{"formula": "MgNiAl₂", "sg": "Cmcm, no. 63", "xc": "r2SCAN", "volume [Å³ per atom]": 15.6}
{"formula": "Ag2CdSnSe3S", "sg": "Cm", "xc": "r²SCAN+rVV10", "formation energy [eV per atom]": -0.39}
{"formula": "KBe₄AlAsP₃", "sg": "Imm2, no. 44", "xc": "r²SCAN+rVV10", "shear modulus [GPa]": 39, "Young's modulus [GPa]": 96}
{"formula": "rocksalt zirconium mononitride", "lab value": "ZrN (Fm-3m): plasma energy = 7.35 eV (film, 295 K, Drude-Lorentz fit to published optical spectra)", "xc": "r²SCAN, from the optical spectrum", "plasma energy of the free electrons [eV]": 8.89}
{"formula": "AgSe", "sg": "R3̄m, no. 166", "xc": "r2SCAN", "volume [Å³ per atom]": 25.2}
{"formula": "Li4MgGa2", "sg": "R-3m", "xc": "r2SCAN", "volume [Å³ per atom]": 17.1}
{"formula": "BaPdCu", "sg": "P6̄m2, no. 187", "xc": "r²SCAN+rVV10", "density [g/cm³]": 6.93, "cohesive energy [eV/atom]": 3.90, "states at Fermi level [per eV per atom]": 0.362}
{"formula": "RuOsSi₃", "sg": "Pbcn, no. 60", "xc": "HSE06", "calculated least direct gap [eV]": 1.17}
{"formula": "Ni5Ge3", "sg": "C2/c", "xc": "r2SCAN", "magnetic moment [μB per atom]": 0.00}
{"formula": "CsAgGe₂Cl₆ (100) surface", "sg": "Pa3̄, no. 205", "xc": "r2SCAN", "surface energy [J/m²]": 0.07}
{"formula": "ordered CdSb₀.₇₅As₀.₂₅ (010) surface", "sg": "P2₁, no. 4", "xc": "r²SCAN+rVV10", "surface energy [J/m²]": 0.54}
{"formula": "Ge₆As₂P₆Se₃", "sg": "P31m, no. 157", "xc": "r²SCAN+D4", "density [g/cm³]": 4.17, "energy above competing phases [meV/atom]": 71}